r2SCANh predicts that calcite-type InBO$_{3}$ in R-3c has a calculated direct band gap of 5.06 eV, a bandgap calculated with spin–orbit coupling (SOC) of 4.57 eV, a mass density of 5.54 g/cm^3 and an E$_{hull}$ (compound itself excluded from the hull) of -96 meV atom⁻¹. When it is measured, the band gap is 5.3 eV (calcite type, powder).
r2SCAN+rVV10 gives a Ga$_{2}$TeS$_{2}$(103) slab in I4$_{1}$md a surface energy of 0.71 J m-2.
HSE06 hybrid DFT predicts that PtLa$_{2}$O$_{4}$ in I4/mmm has a calculated direct band gap of 2.27 eV.
rev-vdW-DF2 gives ScTe3 in Cmcm a total magnetic moment per atom of 0.00 μ_B/atom.
r2SCAN meta-GGA predicts that CaAl2O4 in P63 has a mass density of 2.94 g/cm^3, an E$_{hull}$ (compound itself excluded from the hull) of 20 meV atom⁻¹ and a cohesive energy E$_{c}$ of 6.25 eV per atom. Measurements on CaAl2O4 (orthorhombic) find a density of 2.98 g/cm³ (single crystal).
Boltzmann equation in r2SCAN+U, with Ni's mass set to 235 predicts that Ni$_{2}$Ge$_{3}$O$_{8}$ in C2/m (temperature: 300, grain: 50, mass of: Ni, mass: 235.0) has a r2SCAN+U BTE mode-averaged phonon linewidth normalized by frequency at 300 K with mass substitution on one element of 1.36 %, a relative coherence contribution to the lattice thermal conductivity at 300 K (BTE, r2SCAN+U, mass of one element modified) of 2.40 %, a proportion of heat-carrying phonon scattering caused by 4-phonon interactions at 300 K (Peierls-Boltzmann equation, r2SCAN with a Hubbard U correction, one element assigned a different mass) of 3.5 % and a mean free path Λ$_{50}$ at which the normalised cumulative κ$_{lat}$ reaches 0.5 (r²SCAN+U BTE, one element's mass modified, T = 300 K) of 135.8 nm.
r2SCAN+rVV10 predicts that In$_{2}$Na$_{2}$GeS$_{6}$ in Cc has a bulk modulus B$_{0}$ of 25 GPa.
r2SCAN meta-GGA gives an Y$_{2}$Si$_{3}$(103) slab in Imm2 a surface energy of 0.87 J m-2.
Ziman's formula (on r2SCAN's electron-phonon coupling, with PBEsol's spin-orbit correction) gives Pb$_{3}$In$_{3}$Au$_{4}$ in P3m1 a phonon-limited TCR at 300 K (r2SCAN, including any SOC correction) of 0.339 % per K.
r2SCAN meta-GGA gives a Ga$_{4}$Ti$_{2}$Zr(103) slab in I4/mmm a work function Φ of 3.77 eV.
PBE0, of the electrons alone, at long wavelengths predicts that Al$_{2}$Sr$_{3}$O$_{6}$ in R-3 has a refractive index anisotropy (Δn) of 0.014 and a refraction index of 1.704. Measurements on Al2Sr3O6 (Pa-3) find a refractive index of 1.728 (powder, at 589 nm, grain immersion).
r2SCAN+rVV10 gives rock-salt PbSe in Fm-3m a proportion of the positive part of the thermal expansion coefficient α at 300 K cancelled by phonons with Grüneisen parameter γ < 0, from the r2SCAN functional of 0.00 % and a tensile modulus × squared mean CLTE (300 K, r2SCAN with dispersion correction) of 32.0 J/(m³ K²).
DFT (PBEsol) gives B4 ZnO a formation enthalpy of -1.47 eV per atom. Measurements on it find a formation enthalpy of -350 kJ/mol, or -1.81 eV/atom (wurtzite, 300 K).
r2SCAN+rVV10 gives a SnKO$_{2}$(100) slab in P2$_{1}$/c a surface energy of 0.36 J m-2.
r2SCANh gives HgAg$_{4}$Ge$_{2}$S$_{7}$ in Cc a static dielectric constant κ of 12.2.
r2SCAN meta-GGA predicts that a pyrite-type SnN$_{2}$(320) slab has a surface energy of 1.81 J m-2.
r2SCAN meta-GGA predicts that HfRuGa in P-62m has a formation enthalpy of -0.64 eV per atom.
HSE06, with r2SCAN's spin-orbit correction gives ZnHg$_{3}$S$_{4}$ in P-43m (wavelength: 355, thickness: 2000, diameter: 50, bias: 3, gap: HSE06, bands: hse06) a calculated bandgap of the photodiode absorber of 1.01 eV.
r2SCAN+rVV10 predicts that tetragonal Ag<sub>2</sub>BeSiSe<sub>4</sub> in I-4 has a shear modulus G of 16 GPa and a Young's modulus (Y) of 44 GPa.
r2SCAN meta-GGA gives Ti$_{2}$Sc$_{2}$O$_{7}$ in C2/m a κ$_{lat}$ along the highest-conductivity axis (T = 300 K, r²SCAN) of 7.76 W m-1 K-1.
r2SCAN meta-GGA gives CrTa$_{2}$B$_{2}$ in P4/mbm a plasma frequency anisotropy ω$_{p}$,mid/ω$_{p}$,max along the principal axes of 0.88, a flat-surface solar absorptance of 43 %, a T$_{vis}$ (daylight, 10 nm thick film) of 19.8 %, a localized surface plasmon resonance quality factor −ε$_{1}$/ε$_{2}$ at 555 nm of 0.00, a reflectance R at λ = 555 nm of 53 % and a difference in %R between polarizations (λ = 555 nm) of 1 points.
r2SCAN meta-GGA gives a Ga$_{2}$Pd$_{2}$Sr(104) slab in P4/nmm a surface energy of 1.01 J m-2.
r2SCAN+rVV10 gives Sn$_{2}$SeS in Pmn2$_{1}$ a shear modulus G of 21 GPa and a Young's modulus (Y) of 52 GPa.
r2SCAN meta-GGA predicts that InBe$_{2}$SbN$_{4}$ in Pmn2$_{1}$ has a shear modulus G of 94 GPa and a Young's modulus (Y) of 237 GPa.
r2SCAN meta-GGA predicts that Hg$_{3}$As$_{2}$O$_{8}$ in P2$_{1}$/c has a formation enthalpy of -0.95 eV per atom. As measured, it has a formation enthalpy of -1271 kJ/mol (298 K).
r2SCAN meta-GGA gives PdHfSi in Pnma a volume of 16.0 Å^3/atom. As measured, it has a volume of 16.05 Å³/atom (diffraction).
DFT (PBEsol) gives YGe$_{2}$ in Cmmm a volume of 20.6 Å^3/atom.
r2SCAN+rVV10 gives PtZnO$_{3}$ in R-3 a total magnetic moment per atom of 0.00 μ_B/atom.
r2SCAN meta-GGA predicts that alpha-Zn$_{3}$P$_{2}$O$_{8}$ in C2/c has a lattice thermal conductivity κ$_{a}$ at 300 K from r2SCAN BTE calculations of 2.57 W m-1 K-1, a lattice thermal conductivity along the b axis at 300 K (BTE, r2SCAN) of 2.55 W m-1 K-1, a c-axis phonon thermal conductivity κ$_{ph}$ at T = 300 K (Boltzmann transport equation, r²SCAN meta-GGA) of 1.87 W m-1 K-1, a phonon mean free path at 50% cumulative lattice thermal conductivity at 300 K (BTE, r2SCAN) of 19.3 nm, a mean κ$_{lat}$ at 300 K with no phonon–isotope scattering (r2SCAN phonon BTE) of 2.29 W m-1 K-1 and a 4-phonon to total scattering rate ratio for heat-carrying modes (phonon BTE, r2SCAN, 300 K) of 24.6 %.
r2SCAN meta-GGA gives Re$_{2}$Nb$_{4}$N in Fd-3m a mass density of 11.76 g/cm^3, an E$_{hull}$ (compound itself excluded from the hull) of 203 meV atom⁻¹, a cohesive energy E$_{c}$ of 6.97 eV per atom and a density of states at the Fermi level of 0.95 per eV per atom.
r2SCAN meta-GGA gives IrKSe$_{2}$ in R-3m a calculated electronic band gap of 1.23 eV.
r2SCAN meta-GGA predicts that CsCl-type AlOs has a mass density of 13.40 g/cm^3, an E$_{hull}$ (compound itself excluded from the hull) of 30 meV atom⁻¹, a cohesive energy E$_{c}$ of 6.30 eV per atom and a density of states at the Fermi level of 0.62 per eV per atom. Measurements on it find a density of 13.288 g/cm³ (X-ray).